{"compound": "B4P3As", "space_group": "No. 38", "system": "fixed B4P3Sb cell", "method": "DFT (PBEsol)", "elastic Debye temperature θ_D [K]": 876.1}
{"compound": "Na2SnBr4", "space_group": "No. 65", "method": "DD-RSH-CAM", "computed bandgap energy [eV]": 4.3}
{"compound": "CdSc2HfO6", "space_group": "P-6m2", "method": "DFT-LDA", "density of states within about 0.2 eV of the Fermi energy [states/eV per atom]": 0.105}
{"compound": "ordered Cd0.5Zn0.5S", "space_group": "No. 123", "system": "fixed CdZnSe2 cell", "method": "DFT (r2SCAN)", "computed bandgap energy [eV]": 0.0}
{"compound": "C10H24N2NiO6", "space_group": "C2", "system": "at 1 GPa", "observed": "C10H24N2NiO6 (C2): a = 9.85, b = 6.428, c = 13.097 Å (single crystal, 150 K, single-crystal X-ray diffraction, on the paper's own axes)", "method": "r2SCAN+rVV10", "remark": "doubtful: two programs disagree under rVV10", "lattice constant b [angstrom]": 6.090, "volume change [%]": -6.794}
{"compound": "Co2AlSn2", "space_group": "No. 164", "method": "DFT-LDA", "E_f [eV/atom]": -0.3}
{"compound": "Sn2ZrPbO6", "space_group": "No. 99", "system": "at a pressure of 2.5 GPa", "method": "SCAN", "effective mass of electrons [m_e]": 0.34}
{"compound": "V2AlC", "space_group": "R3m", "observed": "V2AlC (P63/mmc): formation enthalpy -188.3 kJ/mol (298 K, from measured equilibrium temperature)", "method": "vdW-DF-cx", "remark": "doubtful: it includes the strain energy of another functional's geometry", "E_f [eV/atom]": -0.6}
{"compound": "LuPt2Al", "space_group": "No. 225", "method": "PET-OMAD-S (machine-learned potential)", "remark": "without LO-TO splitting", "ω_max(Γ) [1/cm]": 202}
{"compound": "Au2GeSe3", "space_group": "No. 8", "method": "DFT (r2SCAN)", "cell volume per atom [Å^3/atom]": 26}
{"compound": "CsNa2SbSe4", "space_group": "No. 121", "system": "-0.8% axial strain in the [100] direction", "method": "hybrid DFT (HSE06)", "cell parameter along the c axis [angstrom]": 9.326, "calculated density [g/cm³]": 3.734, "average distance from each atom to its closest neighbor [angstrom]": 2.740, "minimum first-shell distance around Se [angstrom]": 2.477, "longest center-to-vertex distance in the Se coordination polyhedron [angstrom]": 2.477, "strain averaged over the two transverse directions [%]": 0.280}
{"compound": "tetragonal Nb5Ge3", "system": "at a pressure of 5 GPa", "method": "DFT (r2SCAN)", "cell volume per atom [Å^3/atom]": 16}
{"compound": "SrTl2P2", "space_group": "No. 194", "method": "TM", "reflectance at 589 nm [%]": 45.34, "refractive index at a wavelength of 589 nm": 4.243, "extinction coefficient κ (λ = 589 nm)": 1.887, "refractive index at a wavelength of 193 nm": 0.872, "extinction coefficient κ (λ = 193 nm)": 2.082}
{"compound": "hexagonal diamond Sn", "space_group": "P63/mmc", "observed": "Sn (white, I41/amd): Debye temperature 189 K", "method": "DFT (PBEsol)", "elastic Debye temperature θ_D [K]": 203.5}
{"compound": "CI3F", "space_group": "No. 62", "system": "at a pressure of 4.5 GPa", "method": "HSE06+D3(BJ)", "remark": "doubtful", "effective mass of electrons [m_e]": 1.25}
{"compound": "Zn4GeSb3", "space_group": "No. 221", "system": "fixed Au4GeSb3 cell", "method": "hybrid DFT (HSE06)", "computed bandgap energy [eV]": 0.0}
{"compound": "KTlGe2H6", "space_group": "No. 6", "method": "DFT (r2SCAN)", "B_0 [GPa]": 12}
{"compound": "Cr4BC", "space_group": "P4/mbm", "method": "SG4", "cell volume per atom [Å^3/atom]": 9}
{"compound": "NaBaTiBiO6", "space_group": "No. 216", "system": "(001)-plane biaxial strain: -1%", "method": "DFT (r2SCAN)", "remark": "doubtful", "effective mass of electrons [m_e]": 0.35}
{"compound": "MoC", "space_group": "F-43m", "observed": "MoC (phase not stated): formation enthalpy -28.5 kJ/mol (298.15 K)", "method": "DFT (PBEsol)", "E_f [eV/atom]": 0.5}
{"compound": "YAuSTe", "space_group": "No. 166", "system": "fixed LaAuSTe cell", "method": "vdW-DF-cx", "computed bandgap energy [eV]": 0.0}
{"compound": "TiW4", "space_group": "No. 87", "method": "HISS", "computed bandgap energy [eV]": 0.0}
{"compound": "Ba3GeS4", "space_group": "No. 123", "method": "PET-OMat-S (machine-learned potential)", "Hill shear modulus [GPa]": 23.44, "isotropic Young's modulus in the Voigt–Reuss–Hill (VRH) scheme [GPa]": 59.23, "stiffness matrix element C11 [GPa]": 69.79, "stiffness matrix element C12 [GPa]": 37.86, "stiffness matrix element C13 [GPa]": 17.04, "stiffness matrix element C33 [GPa]": 92.02}
{"compound": "SnSO3", "space_group": "No. 11", "method": "DFT (PBEsol)", "static ε_r": 27}